Calculated properties

Formula  Space group  System  Method  Result  observed
FeSi-type RuSi  P213  Fe substituting for Si, 1 in 16  r2SCAN  a 4.706 Å; avg. dopant–NN distance (13 neighbors) 2.701 Å; volumetric strain based on volume per atom 0.023 %  -
wurtzite magnesium telluride  -  -  PBEsol  a 4.563 Å; lattice parameter c 7.414 Å  a = 4.54, c = 7.39 Å (wurtzite, 298 K)
CaCu5-type YFe5  P6/mmm  Sc substituting for Y, 1 in 6  r2SCAN  a 5.100 Å; lattice parameter c 3.942 Å; avg. dopant–NN distance (18 neighbors) 3.090 Å; volumetric strain based on volume per atom -1.012 %  -
CuCNS  P63mc, No. 186  O_N defect, 1 in every 8 substituted  r2SCAN  a 3.777 Å; lattice parameter c 10.94 Å; mean shortest interatomic distance from the doping site 1.211 Å; volumetric strain based on volume per atom -0.251 %  -
CuBS2  I-42d, No. 122  -  r2SCAN  a 4.987 Å; lattice parameter c 9.043 Å  a = 5.044, c = 8.947 Å (powder X-ray diffraction)
GaCaI3  C2/m, No. 12  -  r2SCAN  a 7.924 Å; lattice parameter b 13.79 Å; lattice parameter c 8.014 Å  -
V2AgNaO4F4  P2/c, No. 13  Zn_Ag defect, 1 in every 4 substituted  r2SCAN  a 9.987 Å; lattice parameter b 5.859 Å; lattice parameter c 4.949 Å; avg. dopant–NN distance (6 neighbors) 2.215 Å; volumetric strain based on volume per atom -2.108 %  -
Ru3Co3Ni2  Pmm2  -  PBEsol  a 4.094 Å; lattice parameter b 5.116 Å; lattice parameter c 4.423 Å; mass per unit volume 10.71 g/cm3; avg. NN distance rNN 2.493 Å; mean interatomic distance between nickel and its 12 nearest neighbouring atoms 2.538 Å  -
LaPtPdGa2  P4/nmm  -  r2SCAN  a 4.423 Å; lattice parameter c 10.01 Å; mass per unit volume 9.837 g/cm3; avg. NN distance rNN 2.676 Å; shortest interatomic contact 2.487 Å  -
Ni4IrCa2Sb3  C222, No. 21  Ge_Sb defect (4-fold site), 1 in every 9 substituted  r2SCAN  a 5.914 Å; lattice parameter b 5.927 Å; lattice parameter c 10.38 Å; avg. dopant–NN distance (4 neighbors) 2.397 Å; volumetric strain based on volume per atom -1.198 %  -
TiLa2MgO6  C2/m, No. 12  N_O defect (5-fold site), 1 in every 18 substituted  r2SCAN  a 9.652 Å; lattice parameter b 5.531 Å; lattice parameter c 5.598 Å; avg. dopant–NN distance (2 neighbors) 2.074 Å; volumetric strain based on volume per atom 0.738 %  -
Cu2Rh4Sc2B  I4/mmm, No. 139  -  r2SCAN  a 5.720 Å; lattice parameter c 7.477 Å  -
Ag3AsS4  Pmn21  V substituting for Ag (site 2 of 2), 1 in 12  r2SCAN  a 7.762 Å; lattice parameter b 6.986 Å; lattice parameter c 6.692 Å; avg. dopant–NN distance (4 neighbors) 2.187 Å; volumetric strain based on volume per atom 0.117 %  -
MoLa2O6  I41/acd, No. 142  Pt_Mo defect, 1 in every 4 substituted  r2SCAN  a 5.778 Å; lattice parameter c 32.39 Å; volumetric strain based on volume per atom 0.037 %  -
Ag2BaSiSe4  I-42m, No. 121  -  r2SCAN  a 7.094 Å; lattice parameter c 8.358 Å  a = 7.066, c = 8.233 Å (tetragonal)
InNb2Ti2  C2/m, No. 12  -  r2SCAN  a 14.08 Å; lattice parameter b 4.470 Å; lattice parameter c 2.919 Å; mass per unit volume 7.182 g/cm3; avg. NN distance rNN 2.774 Å; angle β between the conventional lattice vectors a and c 94.28 °  -